- monoclinic Ba2MnNbO6 in C2/c, No. 15: r2SCAN+U largest sphere-integrated spin magnetisation 3.39 μB, energy of the lowest competing magnetic order relative to the lowest altermagnetic order -19 meV per magnetic atom
- triclinic Y2Cu(SO4)2(TeO3)2 in P-1, No. 2: r2SCAN largest sphere-integrated spin magnetisation 0.69 μB
- orthorhombic NiTe2O5 in Pnma, No. 62: r2SCAN+U largest sphere-integrated spin magnetisation 1.70 μB, mean spin-splitting energy over the uppermost 1 eV of the occupied bands 0.011 eV, average spin splitting in the lowest 1 eV of unoccupied states 0.017 eV, energy of the lowest competing magnetic order relative to the lowest altermagnetic order 1.5 meV per magnetic atom
- orthorhombic AgMnAuO4 in Imma, No. 74: r2SCAN+U largest sphere-integrated spin magnetisation 2.58 μB, mean spin-splitting energy over the uppermost 1 eV of the occupied bands 0.045 eV, average spin splitting in the lowest 1 eV of unoccupied states 0.052 eV
- Cu2OF2 in Fddd: r2SCAN+U largest sphere-integrated spin magnetisation 0.72 μB, energy of the lowest competing magnetic order relative to the lowest altermagnetic order -5.1 meV per magnetic atom
- GeIrO4 in Cmmm: r2SCAN largest sphere-integrated spin magnetisation 0.36 μB
- monoclinic LaPuNBr3 in C2/m, No. 12: r2SCAN+rVV10 largest sphere-integrated spin magnetisation 4.18 μB
- orthorhombic Ce2Ni2Zn in Immm, No. 71: r2SCAN largest sphere-integrated spin magnetisation 0.63 μB
- orthorhombic Cs4Ni3F10 in Cmce, No. 64: r2SCAN+U largest sphere-integrated spin magnetisation 1.73 μB, mean spin-splitting energy over the uppermost 1 eV of the occupied bands 0.002 eV, average spin splitting in the lowest 1 eV of unoccupied states 0.00 eV, energy of the lowest competing magnetic order relative to the lowest altermagnetic order 0.0 meV per magnetic atom
- tetragonal Ti4CoGe in P4/mcc, No. 124: r2SCAN largest sphere-integrated spin magnetisation 0.44 μB, mean spin-splitting energy over the uppermost 1 eV of the occupied bands 0.044 eV, average spin splitting in the lowest 1 eV of unoccupied states 0.052 eV, maximum current spin polarization 7 %
- tetragonal FeRu3Ga2 in P4/mmm, No. 123: r2SCAN largest sphere-integrated spin magnetisation 3.08 μB
- tetragonal Rb2EuMgBi2 in P-4m2, No. 115: r2SCAN+rVV10 largest sphere-integrated spin magnetisation 6.89 μB
- Tl2PbPaCl8 in Pmmm: r2SCAN+rVV10 largest sphere-integrated spin magnetisation 0.93 μB
- tetragonal VZn in P4/mmm, No. 123: r2SCAN largest sphere-integrated spin magnetisation 1.63 μB
- monoclinic FePtCl6 in C2/c, No. 15: r2SCAN+U+rVV10 largest sphere-integrated spin magnetisation 3.61 μB
- ZrMoCr in Imma: r2SCAN largest sphere-integrated spin magnetisation 2.24 μB, energy of the lowest competing magnetic order relative to the lowest altermagnetic order -54 meV per magnetic atom
- orthorhombic V3Ni5 in Cmmm, No. 65: r2SCAN largest sphere-integrated spin magnetisation 0.83 μB
- triclinic LiFeMo2O8 in P-1, No. 2: r2SCAN+U largest sphere-integrated spin magnetisation 3.99 μB [expt.: ordered moment 4.23 μB (for Fe, 1.5 K, neutron powder diffraction)]
- tetragonal Ca2MnZn3Ge4 in P-4m2, No. 115: r2SCAN largest sphere-integrated spin magnetisation 3.83 μB
- tetragonal MnPd5Ge in P4/mmm, No. 123: r2SCAN largest sphere-integrated spin magnetisation 4.21 μB
- orthorhombic Mg2FeRhAs2 in Ibam, No. 72: r2SCAN largest sphere-integrated spin magnetisation 2.72 μB
- monoclinic Hf4FeNiP2 in Pm, No. 6: r2SCAN largest sphere-integrated spin magnetisation 1.84 μB
- SrGeMoO5 in C2/c: r2SCAN+U largest sphere-integrated spin magnetisation 1.08 μB, energy of the lowest competing magnetic order relative to the lowest altermagnetic order -116 meV per magnetic atom
- hexagonal GaV4N2S in P-6m2, No. 187: r2SCAN largest sphere-integrated spin magnetisation 1.24 μB, energy of the lowest competing magnetic order relative to the lowest altermagnetic order -5.1 meV per magnetic atom